Computed values

Q: What does r2SCAN give for Ga substituting for Cu in CuCr2O4 (I41/amd) (1 in 4)?
A: The lattice parameter along the a axis is 5.845 angstrom, the c-axis lattice parameter is 8.408 angstrom, the mean dopant-site bond length (CN = 4) is 1.879 angstrom and the relative change in volume per atom is 0.608 %.

Q: What does r2SCAN give for tetragonal Cs2AgBiBr6 (I4/mmm)?
A: The lattice parameter along the a axis is 8.019 angstrom and the c-axis lattice parameter is 11.34 angstrom.

Q: What does r2SCAN give for Mn2CoAl2B2 (Cmmm)?
A: The lattice parameter along the a axis is 2.852 angstrom, the b is 16.69 angstrom, the c-axis lattice parameter is 2.829 angstrom, the density ρ is 6.030 g/cc, the average nearest-neighbour interatomic distance is 2.102 angstrom and the closest atom–atom distance is 1.744 angstrom.

Q: What does HSE06 give for AgGaS2 (Pna21)?
A: The lattice parameter along the a axis is 6.674 angstrom, the b is 8.075 angstrom and the c-axis lattice parameter is 6.488 angstrom.
When AgGaS2 (Pna21) is measured, a = 6.577, b = 8.066, c = 6.451 Å (nanostructure, powder XRD, on the paper's own axes).

Q: What does PBEsol give for double perovskite Ba2DySbO6?
A: The lattice parameter along the a axis is 8.415 angstrom, the density ρ is 7.301 g/cc, the average nearest-neighbour interatomic distance is 2.216 angstrom and the average distance from O to its 2 nearest neighbors is 2.104 angstrom.
In the lab, it shows a = 8.431 Å (cubic) and a density of 7.259 g/cm³ (cubic).

Q: What does r2SCAN give for substitutional tantalum on the tungsten site in tetragonal WZnAl2 (I-4m2) (1-in-9 replacement)?
A: The lattice parameter along the a axis is 3.709 angstrom, the c-axis lattice parameter is 8.486 angstrom, the mean dopant-site bond length (CN = 12) is 2.764 angstrom and the relative change in volume per atom is 0.697 %.

Task: estimate the r2SCAN result for substitutional lead on the silicon site (site 2 of 3) in a sheet of Ge2Si3C5 (1-in-12 replacement).
Answer: lattice parameter along the a axis 2.925 angstrom, b 2.991 angstrom, thickness t measured between outermost atomic centres 10.85 angstrom, mean dopant-site bond length (CN = 4) 2.154 angstrom and relative change in area per atom 1.644 %

Task: estimate the r2SCAN result for rhombohedral SrIrRh2Ga4 (R-3m).
Answer: lattice parameter along the a axis 4.206 angstrom and c-axis lattice parameter 27.97 angstrom

Task: estimate the PBEsol result for substitutional aluminum on the silicon site (site 1 of 2) in monoclinic PtPdSi2 (P21/m) (with 12.5% aluminum and -2% equibiaxial strain parallel to (100) in the ordered crystal's frame).
Answer: lattice parameter along the a axis 5.672 angstrom, b 3.480 angstrom, c-axis lattice parameter 5.864 angstrom, mean dopant-site bond length (CN = 8) 2.605 angstrom and relative change in volume per atom 0.049 %

Q: What does r2SCAN give for tetragonal NiIn5 (I4/mcm)?
A: The lattice parameter along the a axis is 7.005 angstrom and the c-axis lattice parameter is 10.85 angstrom.

Q: What does r2SCAN give for substitutional mercury on the gallium site (4-fold site) in orthorhombic Ca2TaIr4Ga3 (C222) (1-in-9 replacement)?
A: The lattice parameter along the a axis is 5.919 angstrom, the b is 5.918 angstrom, the c-axis lattice parameter is 10.78 angstrom, the mean dopant-site bond length (CN = 4) is 2.727 angstrom and the relative change in volume per atom is 1.097 %.

Task: estimate the r2SCAN result for substitutional barium on the cesium site in tetragonal Cs2PdH2 (I4/mmm) (1-in-10 replacement).
Answer: lattice parameter along the a axis 4.462 angstrom, c-axis lattice parameter 13.33 angstrom, mean dopant-site bond length (CN = 5) 2.909 angstrom and relative change in volume per atom -1.744 %

Q: What does r2SCAN give for substitutional bismuth on the silicon site in monoclinic Sr3Pd7Si2 (C2/m) (1-in-6 replacement)?
A: The lattice parameter along the a axis is 10.00 angstrom, the b is 5.761 angstrom, the c-axis lattice parameter is 8.899 angstrom, the mean dopant-site bond length (CN = 6) is 2.675 angstrom and the relative change in volume per atom is 2.542 %.

Q: What does r2SCAN give for Ca substituting for Mg (next to 1 Al, 4 Cu and 8 Mg) in Mg2CuAl (P4mm) (1 in 16)?
A: The lattice parameter along the a axis is 3.026 angstrom, the c-axis lattice parameter is 7.698 angstrom, the mean dopant-site bond length (CN = 13) is 3.100 angstrom and the relative change in volume per atom is 2.438 %.

Q: What does PBEsol give for tetragonal Ba2Ti2O5 (P4/mmm)?
A: The lattice parameter along the a axis is 3.953 angstrom, the c-axis lattice parameter is 8.052 angstrom, the density ρ is 5.944 g/cc, the average nearest-neighbour interatomic distance is 2.146 angstrom and the average distance from Ba to its 8 nearest neighbors is 2.803 angstrom.

Task: estimate the r2SCAN result for As substituting for Ti (11-fold site) in Ti (P6/mmm) (1 in 36).
Answer: lattice parameter along the a axis 4.563 angstrom, c-axis lattice parameter 2.817 angstrom, mean dopant-site bond length (CN = 11) 2.833 angstrom and relative change in volume per atom -0.475 %

Task: estimate the PBEsol result for Zr substituting for U in U3Sb4 (I-43d) (1 in 12).
Answer: lattice parameter along the a axis 8.926 angstrom, mean dopant-site bond length (CN = 8) 3.039 angstrom and relative change in volume per atom -0.822 %

Task: estimate the r2SCAN result for substitutional beryllium on the tin site in cubic IrSn2 (Fm-3m) (doped with 12.5% beryllium).
Answer: lattice parameter along the a axis 6.293 angstrom, mean dopant-site bond length (CN = 4) 2.535 angstrom and relative change in volume per atom -3.642 %

Q: What does r2SCAN give for orthorhombic In2GaAlP4 (Amm2)?
A: The lattice parameter along the a axis is 4.011 angstrom, the b is 8.019 angstrom and the c-axis lattice parameter is 11.41 angstrom.

Q: What does PBEsol give for MnP-type FeAs (Pnma) (remark: not the ground state)?
A: The lattice parameter along the a axis is 5.332 angstrom, the b is 3.251 angstrom, the c-axis lattice parameter is 5.911 angstrom, the density ρ is 8.478 g/cc, the average nearest-neighbour interatomic distance is 2.291 angstrom and the closest atom–atom distance is 2.291 angstrom.
Experiment gives it a = 5.443, b = 3.374, c = 6.028 Å (MnP-type orthorhombic, Pnma setting, Guinier X-ray powder diffraction, on the paper's own axes) and a density of 7.85 g/cm³ (orthorhombic).

Q: What does r2SCAN give for Ga2AlBAs4 (R3m)?
A: The lattice parameter along the a axis is 3.865 angstrom and the c-axis lattice parameter is 38.10 angstrom.

Q: What does r2SCAN give for substitutional platinum on the silver site (site 3 of 5) in trigonal Ag5In3 (P3m1) (1-in-20 replacement)?
A: The lattice parameter along the a axis is 3.104 angstrom, the c-axis lattice parameter is 19.14 angstrom, the mean dopant-site bond length (CN = 12) is 2.956 angstrom and the relative change in volume per atom is -0.422 %.

Task: estimate the r2SCAN result for substitutional scandium on the copper site in stannite Cu2CdSiTe4 (1-in-8 replacement).
Answer: lattice parameter along the a axis 6.202 angstrom, c-axis lattice parameter 12.04 angstrom, mean dopant-site bond length (CN = 4) 2.800 angstrom and relative change in volume per atom 3.375 %

Task: estimate the r2SCAN result for substitutional iron on the rhodium site (11-fold site) in tetragonal ZrRh5Si (P4/mmm) (1-in-20 replacement).
Answer: lattice parameter along the a axis 3.952 angstrom, c-axis lattice parameter 6.685 angstrom, mean dopant-site bond length (CN = 2) 2.469 angstrom and relative change in volume per atom -0.013 %

Q: What does r2SCAN give for monoclinic Cd2Hg2SeTe3 (Pm)?
A: The lattice parameter along the a axis is 7.901 angstrom, the b is 4.583 angstrom and the c-axis lattice parameter is 7.925 angstrom.

Q: What does HSE06 give for substitutional indium on the aluminum site (6-fold site) in mullite-type Bi2Al4O9 (1-in-8 replacement)?
A: The lattice parameter along the a axis is 7.828 angstrom, the b is 8.229 angstrom, the c-axis lattice parameter is 5.835 angstrom, the mean dopant-site bond length (CN = 6) is 2.121 angstrom and the relative change in volume per atom is 4.970 %.

Q: What does r2SCAN give for Ba2Au4AgSi3 (C222)?
A: The lattice parameter along the a axis is 6.521 angstrom, the b is 6.523 angstrom and the c-axis lattice parameter is 10.33 angstrom.

Task: estimate the r2SCAN result for trigonal Ca3PdIn3Ge2 (P31m).
Answer: lattice parameter along the a axis 7.362 angstrom and c-axis lattice parameter 4.408 angstrom

Q: What does r2SCAN give for orthorhombic Ga8PAs5Sb2 (Pmm2)?
A: The lattice parameter along the a axis is 4.078 angstrom, the b is 8.158 angstrom and the c-axis lattice parameter is 11.50 angstrom.

Task: estimate the r2SCAN result for rhombohedral AgCu2Al4 (R-3m).
Answer: lattice parameter along the a axis 2.788 angstrom, c-axis lattice parameter 46.13 angstrom, density ρ 5.502 g/cc, average nearest-neighbour interatomic distance 2.643 angstrom and closest atom–atom distance 2.546 angstrom

Task: estimate the PBEsol result for a (110)-oriented film of Ga2PAs (approximately 10 Å thick).
Answer: lattice parameter along the a axis 6.775 angstrom, b 9.604 angstrom, average nearest-neighbour interatomic distance 2.367 angstrom and thickness t measured between outermost atomic centres 9.656 angstrom

Task: estimate the r2SCAN result for monoclinic Zn2Si2PAs3 (C2).
Answer: lattice parameter along the a axis 12.10 angstrom, b 5.561 angstrom and c-axis lattice parameter 5.541 angstrom